compound	space group	system	theory	remark	result	experimental value
Hf4GaN2	No. 194	-	DFT (r2SCAN)	the magnetic order is undecided	magnetization M 0.07 μ_B/atom	-
Cd2TeS	No. 122	-	full matrix elements in PBEsol, on HSE06's bands	-	mobility of electrons from a full-matrix-element calculation 780 cm2/V·s	-
CaMo2O4	No. 227	-	r²SCAN+U	-	calculated Kane parameter E_p for the transition across the lowest direct bandgap 0.00 eV; calculated offset of the absorption edge above E_g 0.64 eV; birefringence Δn at 589 nm 0.002; index of refraction at 589 nm 2.17	-
dolomite-type MgSn(BO3)2	-	-	DFT (r2SCAN)	-	volume per atom 9.6 Å^3/atom	volume = 9.55 Å³/atom (diffraction)
Dy2NiReO6	P21/c	-	r²SCAN+U	4f moments left out	magnetization M 0.10 μ_B/atom	-
Sr3Mg7Ga4	No. 12	-	DFT (r2SCAN)	-	ħω_p (r²SCAN) 3.36 eV; ρ(300 K) for 8 nm × 8 nm wire from r2SCAN 45.6 μΩ cm; phonon-limited resistivity at 77 K from the Ziman formula (r2SCAN) 6.63 μΩ cm; Drude momentum relaxation time at T = 300 K calculated with r²SCAN 11.4 fs; phonon-limited temperature coefficient of resistivity α (r2SCAN, 300 K) 0.356 % per K; resistivity anisotropy ρ_max/ρ_min (r2SCAN) 1.52	-
Ag2ZrF7	No. 15	-	hybrid DFT (HSE06)	-	calculated direct band gap 0.92 eV	-
Ca2YbO3	No. 164	(10-13)-oriented surface	DFT (r2SCAN)	-	surface energy 0.94 J m⁻²	-
orthorhombic MgSiN2	-	-	Boltzmann equation in r²SCAN	-	relative coherence contribution to the lattice thermal conductivity at 300 K (r2SCAN) 0.53 %; max/min LTC anisotropy at 300 K (DFT-r2SCAN + BTE) 1.13; κ_lat along the lowest-conductivity axis (T = 300 K, BTE, r²SCAN) 53.65 W/(m·K); mode-averaged phonon linewidth normalized by frequency at 300 K with the r2SCAN meta-GGA 0.4 %; lattice thermal conductivity (κ_xx + κ_yy + κ_zz)/3 at 300 K (r2SCAN, BTE) 58.30 W/(m·K)	thermal conductivity = 23 W/(m K) (polycrystal, 300 K)
ScNb3C4	Pm-3m	-	DFT (r2SCAN)	-	degree of current spin polarization (negative when minority-spin dominated) 0.00 %; smallest principal plasma frequency 5.77 eV; free-carrier plasma frequency along the direction where it is highest 5.77 eV; ρλ figure of merit 10.7 10⁻¹⁶ Ω m²; best-axis ρλ product 10.7 10⁻¹⁶ Ω m²; ρλ along the worst axis 10.7 10⁻¹⁶ Ω m²	-
K3Ni2F7	No. 139	-	r²SCAN+U	-	max. atomic moment 1.73 μ_B; μ_0M 0.00 T; magnetic energy difference ΔE = E_other − E_FM (lowest-energy other order) -60 meV per magnetic atom	-
wurtzite-derived Mg2PN3	-	-	DFT (r2SCAN)	-	r2SCAN Boltzmann-transport lattice thermal conductivity κ_l along the best-conducting direction at 300 K 31.63 W/(m·K)	-